- orthorhombic BaBe2Si2O7 in Pmn2_1: r²SCAN bulk modulus K 93 GPa
- monoclinic Co8Ni3 intermetallic in C2/m, (401) face: r²SCAN specific surface energy 2.52 J/m2
- NaTl-type LiZn: r²SCAN mean atomic volume 14.2 Å³/atom; vs experimental value: volume 15.14 Å³/atom (diffraction)
- tetragonal Mo5GeB2 (001) in I4/mcm: PET-MAD, on structures that it relaxed and DFT didn't (remark: on the Mo side of (001), with the saddle 2.06 eV below the gas) MLIP activation barrier E_a for CO dissociation from the gas phase at MLIP-optimized geometries 0.00 eV
- hexagonal CaNi2Al intermetallic in P6_3/mmc: r²SCAN formation enthalpy -0.36 eV/atom
- Mg7MnMo16O32 in I-42m: r²SCAN+U G-modulus 44 GPa, modulus of elasticity 121 GPa
- orthorhombic magnesium tungsten nitride Mg3WN4 (010) in Pmn2_1: r²SCAN ionization potential (IP) 4.78 eV
- L12 LaPd3 (111): the study of adsorption in BEEF-vdW (on RPBE's structures) BEEF-vdW ensemble uncertainty in the O adsorption energy 0.23 eV, BEEF-vdW ensemble spread in ΔE_ads(OOH) 0.34 eV, standard deviation of E_ads(O) − E_ads(OOH) over the BEEF-vdW ensemble 0.21 eV
- Sr8ZrTi7O24 in I4mm: r²SCAN net magnetization 0.00 μB per atom
- tetragonal Y3Si6N11 (100) in P4bm: HSE06, as a correction to r²SCAN HSE06 ionization potential 5.68 eV, HSE06 electron affinity 1.34 eV
- La3Al5O12 garnet, Cd_{i} defect: r²SCAN, against HSE06's band edges depth ΔE of the deepest defect level from the closer of E_c and E_v 1.22 eV
- Sr16Co7GeTe8O48 in P-1: r²SCAN+U bulk modulus K 136 GPa
- In2SeS in P3m1, (0001) surface: r²SCAN+rVV10 (remark: from the mean of two unlike faces) CBM depth below vacuum (semi-local functional) 4.42 eV, depth of the valence band maximum below the vacuum level in semilocal DFT 5.06 eV
- rocksaline MgMoN2: HSE06 with spin-orbit coupling where it matters, averaged at 300 K, over all directions avg. m_h* at the HSE06 level 0.43 m₀
- orthorhombic Ag2Se (silver selenide) in Pnma, (011) face: r²SCAN+rVV10 specific surface energy 0.64 J/m2
- trigonal NiAsO3 in P-31m: r²SCAN+U bulk modulus K 103 GPa
- rhombohedral CdIn4As4Se in R3m: a search for surface states (r²SCAN) (remark: may differ on a face or cut of like energy) theoretical band gap narrowing due to unoccupied surface states 0.00 eV, theoretical in-gap extent of occupied surface states above the bulk VBM 0.08 eV, theoretical energy range of the band gap covered by surface states 0.08 eV
- langasite-type STGS: HSE mean atomic volume 13.3 Å³/atom; vs experimental value: volume 13.15 Å³/atom (diffraction)
- orthorhombic lanthanum iron oxide La2FeO5 in Pnma: r²SCAN+U formation enthalpy -2.91 eV/atom
- RbZn4P3 in R-3m: r²SCAN bulk modulus K 56 GPa
- tetragonal BeAl2SiN4 in I-42m: r²SCAN+rVV10 bulk modulus K 221 GPa
- orthorhombic CeRhZn2 intermetallic in Cmcm, (112) face: RPBE DFT (RPBE) adsorption energy for N* -0.12 eV
- tetragonal copper indium gallium telluride Cu2InGaTe4 in I-4: r²SCAN+rVV10 net magnetization 0.00 μB per atom
- tetragonal Hf4TaOs5 intermetallic in P4/mmm, (111) face: r²SCAN specific surface energy 2.76 J/m2
- monoclinic sodium zirconium selenide Na2ZrSe3 in C2/m: r²SCAN+rVV10 G-modulus 28 GPa, modulus of elasticity 68 GPa
- low-pressure magnesium boron nitride, start: r²SCAN: G0W0@r²SCAN smallest vertical quasi-particle gap at the G₀W₀ level with an r²SCAN reference 3.29 eV, direct QP gap minus fundamental QP gap (G_0W_0 from r2SCAN) 0.00 eV
- monoclinic yttrium zirconium nitride Y2ZrN3 in C2/m: r²SCAN formation enthalpy -1.97 eV/atom
- ThRu3C in Pm-3m, (221) surface: r²SCAN+rVV10 specific surface energy 2.66 J/m2
- α-quartz germanium dioxide: DD-r²SCANH with spin-orbit coupling DD-r2SCANH minimum direct gap minus fundamental gap 0.06 eV
- monoclinic magnesium tin fluoride MgSnF4 in C2: DD-RSH-CAM theoretical DD-RSH-CAM band gap 6.18 eV
- triclinic barium titanium oxide Ba2Ti11O24 in P1: HSE theoretical energy gap including spin-orbit interaction 4.40 eV, ρ_calc 4.39 g/cm³, E_hull (compound itself excluded from the hull) 30 meV per atom
- La3BeSi3 in Imm2: r²SCAN mean atomic volume 23.6 Å³/atom